Relaxed structures from a DFT study of K on Zn's site in ZnInGaO4 (R3m)

They can include metastable forms and reference structures, such as a clean host or a free molecule. Learned potentials proposed many of the starting structures, and made any amorphous part.

A periodic cell (Ga9In9KO36Zn8, charge +1, net moment 2 μB), relaxed in HSE06 with forces of up to 0.15 eV/Å left:
63
Lattice="-4.966 -8.6013 0 4.966 -8.6013 0 -1.6553 -4.7785 8.5883" pbc="T T T"
Zn -0.011 -11.457 0.025
Zn -0.001 -5.74 0.019
O -0.032 -14.926 0.606
O -1.659 -12.462 0.566
O 1.66 -12.429 0.57
O -2.975 -9.746 0.578
O 0.011 -9.546 0.571
O -1.681 -6.692 0.561
O 1.663 -6.702 0.558
O -0.001 -3.815 0.56
O 3.077 -9.691 0.684
O -0.023 -11.462 2.446
O 0.046 -17.189 2.455
O -1.627 -14.356 2.526
O 1.628 -14.369 2.537
Ga -1.652 -12.428 2.548
Ga 1.635 -12.43 2.514
O -3.287 -11.428 2.477
Ga -0.012 -9.56 2.542
Ga 3.269 -9.577 2.535
O -1.688 -8.637 2.485
Ga -1.669 -6.718 2.525
Ga 1.66 -6.696 2.53
O -0.003 -5.75 2.485
Ga 0.019 -3.825 2.513
O 3.317 -11.52 2.622
O 1.613 -8.578 2.607
Ga -0.002 -15.306 2.682
Ga -3.308 -9.56 2.706
O -4.855 -12.403 4.418
O 1.543 -12.418 4.418
O -1.662 -6.782 4.426
O -1.623 -18.121 4.458
O -3.283 -15.272 4.479
O -1.665 -12.439 4.481
O -0.04 -9.575 4.487
O -0.026 -15.335 4.559
O -3.334 -9.556 4.57
In 3.303 -11.475 5.344
In 0.002 -5.743 5.419
In 1.648 -14.341 5.471
In -0.021 -11.477 5.544
In 1.645 -8.602 5.495
In -1.668 -14.334 5.596
In -3.306 -11.482 5.573
In -1.657 -8.608 5.588
In -0.021 -17.214 5.657
O -1.651 -4.763 6.233
O 1.664 -10.521 6.537
O -1.696 -16.258 6.635
O -3.341 -13.382 6.599
O 0.002 -13.382 6.599
O -5.006 -10.555 6.591
O -1.662 -10.523 6.637
O -3.303 -7.631 6.62
O 0 -7.634 6.578
K -6.548 -13.359 8.511
Zn -3.163 -13.321 8.521
Zn 1.523 -10.452 8.464
Zn -4.869 -10.425 8.516
Zn 0.021 -7.791 8.515
Zn 1.643 -16.245 8.577
Zn -0.007 -13.394 8.559

A periodic cell (Ga9In9KO36Zn8, charge +1, net moment 2 μB), relaxed in DD-RSH-CAM with forces of up to 0.14 eV/Å left:
63
Lattice="-4.966 -8.6013 0 4.966 -8.6013 0 -1.6553 -4.7785 8.5883" pbc="T T T"
Zn -0.017 -11.463 0.031
Zn 0.002 -5.743 0.023
O -0.018 -14.918 0.61
O -1.67 -12.458 0.577
O 1.655 -12.43 0.582
O -2.98 -9.748 0.57
O 0.008 -9.55 0.582
O -1.672 -6.693 0.572
O 1.661 -6.702 0.57
O -0.007 -3.821 0.572
O 3.09 -9.682 0.692
O 0.05 -17.181 2.461
O -1.633 -14.355 2.537
O 1.625 -14.368 2.536
Ga -1.66 -12.426 2.549
Ga 1.632 -12.43 2.52
O -0.028 -11.465 2.45
O -3.294 -11.421 2.482
Ga -0.017 -9.561 2.545
Ga 3.266 -9.576 2.539
O -1.691 -8.636 2.488
Ga -1.671 -6.719 2.533
Ga 1.659 -6.697 2.538
O -0.003 -5.75 2.495
Ga 0.015 -3.823 2.519
O 3.314 -11.517 2.615
O 1.611 -8.579 2.602
Ga -0.006 -15.298 2.696
Ga -3.307 -9.556 2.717
O -4.863 -12.402 4.419
O 1.546 -12.418 4.42
O -1.668 -6.778 4.429
O -1.627 -18.126 4.457
O -3.29 -15.276 4.484
O -1.668 -12.437 4.479
O -0.041 -9.576 4.485
O -0.024 -15.33 4.561
O -3.334 -9.553 4.572
In 3.301 -11.474 5.346
In -0.002 -5.742 5.412
In 1.646 -14.339 5.475
In -0.023 -11.479 5.533
In 1.643 -8.603 5.489
In -0.023 -17.209 5.647
In -1.67 -14.336 5.588
In -3.308 -11.482 5.559
In -1.66 -8.607 5.579
O -1.652 -4.764 6.227
O 1.657 -10.519 6.53
O -1.696 -16.26 6.625
O -3.337 -13.378 6.586
O -0.004 -13.381 6.593
O -4.998 -10.547 6.579
O -1.664 -10.523 6.626
O -3.307 -7.633 6.615
O -0.005 -7.641 6.567
K -6.545 -13.344 8.51
Zn -3.147 -13.313 8.513
Zn -4.836 -10.415 8.504
Zn 1.508 -10.444 8.464
Zn 0.007 -7.806 8.508
Zn 1.636 -16.241 8.587
Zn -0.009 -13.4 8.569
